Calculated properties

Compound, Symmetry, Method, Result, observed
half-Heusler ZrPdSn, -, DFT-PBEsol, volume 20.9 Å³/atom, volume 21.05 Å³/atom (diffraction)
NbTa3, P4/mmm, PET-MAD-S 1.6 (machine-learned potential), shear modulus (Hill average) 29.40 GPa; Young's modulus (Hill average) 81.90 GPa; elastic constant C11 171.9 GPa; elastic constant C12 94.20 GPa; elastic constant C13 114.8 GPa; elastic constant C33 154.9 GPa, -
CuCd, P4/mmm, DFT (LDA), volume 14.7 Å³/atom, -
Mg3SbAs, C2/m, DFT-PBEsol, hole mass (harmonic mean over directions) 0.158 m_e; shear modulus (Hill average) 20.87 GPa; Young's modulus (Hill average) 54.84 GPa; highest zone-centre vibration of the computed cell 312.5 cm⁻¹; Poisson's ratio (Hill average) 0.314; longitudinal speed of sound in a polycrystal 4.496 km/s, -